Calculated properties

Formula  Space group  measured  Functional  Result
Al3Ge2Mg3Pt  P-62m, No. 189  -  r2SCAN+SOC  formation energy -0.5 eV/atom
L10 CoPt  P4/mmm  ordered moment 1.7 μB (for Co, on a powder)  DFT-r2SCAN  density of states within about 0.4 eV of the Fermi level 0.831 states/eV per atom; spin polarisation near the Fermi level -64.23 %; largest spin moment on one atom 2.170 μB